BaMgGa3 (I-4m2, No. 119) | PET-MAD-S 1.6 (machine-learned potential) | formation energy: -0.47 eV per atom
Cd2N2SeS5 (P1) | r2SCAN+D3(BJ) | formation energy: 0.08 eV per atom
MgHgZn2Se4 (P-4m2, No. 115) | HSE | formation energy: -0.85 eV per atom
LiLa2AuO2Te2 (P-4m2, No. 115) | SevenNet-0 (machine-learned potential) | formation energy: -2.08 eV per atom
ZrWSn2Se4S4 (P-1, No. 2) | PET-MAD-S 1.6 (machine-learned potential) | formation energy: -0.75 eV per atom
VInSbF6 (P3, No. 143) | DFT-LDA (remark: doubtful: it includes the strain energy of another functional's geometry) | formation energy: -2.21 eV per atom
Ba3PbZr2O9 (P-3m1, No. 164) | LAK (remark: doubtful: it includes the strain energy of another functional's geometry) | formation energy: -3.09 eV per atom
Ag3Si (P6_3/mmc, No. 194) | r2SCAN+SOC | formation energy: 0.22 eV per atom
La2Y3LiS8 (P1, No. 1) | r2SCAN+SOC | formation energy: -2.34 eV per atom
IrAlO4 (I4_1md, No. 109) | HSE | formation energy: -1.65 eV per atom
Sr3ZnN2O (P4/mmm, No. 123) | MACE-MPA-0+D3(BJ) (machine-learned potential) | formation energy: -1.34 eV per atom
CuAgSe4O10 (P-1, No. 2) | r2SCAN+D3(BJ) | formation energy: -0.71 eV per atom
ScAs3S6 (R3m, No. 160) | HSE06+D3(BJ) | formation energy: -0.68 eV per atom
Mg2ZrRh4In (P4/mmm) | SCAN+rVV10 | formation energy: -0.80 eV per atom
La2InGa3Al4 (Amm2, No. 38) | GGA-PBEsol | formation energy: -0.44 eV per atom
Ru2Ni3Ag (P4/mmm, No. 123) | vdW-DF-cx (remark: doubtful: it includes the strain energy of another functional's geometry) | formation energy: 0.20 eV per atom
Ta2NbIr (P4_2/mmc, No. 131) | r2SCAN+SOC | formation energy: -0.54 eV per atom
Cu2Au2SnPbO4 (C2, No. 5) | SevenNet-l3i5 (machine-learned potential) | formation energy: -0.60 eV per atom
NaLi2P (Fm-3m) | r²SCAN | formation energy: -0.68 eV per atom
SrPbO3 (I4/mcm) | MACE-MPA-0 (machine-learned potential) | formation energy: -1.86 eV per atom; vs expt.: SrPbO3 (Pnma): formation enthalpy = -949.4 kJ/mol (powder, 298.15 K, isoperibol solution calorimetry in 6M HCl)
HgZnSe2 (P-4m2, No. 115) | PET-MAD-S 1.6+D3(BJ) (machine-learned potential) | formation energy: -0.54 eV per atom
PtNi2Ga (P4/mmm, No. 123) | r²SCAN | formation energy: -0.39 eV per atom
Ge2AlGa3O8 (P1, No. 1) | r²SCAN | formation energy: -1.97 eV per atom
Mg2SeTe (I-42d, No. 122) | BEEF-vdW | formation energy: -1.08 eV per atom
BaSrCu4O4 (I-4m2) | GGA-PBEsol | formation energy: -1.41 eV per atom
CrAs2 (chromium diarsenide) (P-6m2, No. 187) | PET-OMat-S+D3(BJ) (machine-learned potential) | formation energy: -0.03 eV per atom
Al8In (I4/mmm, No. 139) | PET-OMat-S (machine-learned potential) | formation energy: 0.07 eV per atom
YNi2Ga (R-3m, No. 166) | r²SCAN | formation energy: -0.54 eV per atom
TiNbCr4 (F-43m, No. 216) | DFT-LDA | formation energy: -0.10 eV per atom
CaZnSn (P4/nmm) | r²SCAN | formation energy: -0.54 eV per atom
La6LuScO2 (Fm-3m, No. 225) | GGA-PBEsol | formation energy: -1.18 eV per atom
Zn2PbSiSbP3 (P1, No. 1) | DFT-LDA (remark: doubtful: it includes the strain energy of another functional's geometry) | formation energy: 0.02 eV per atom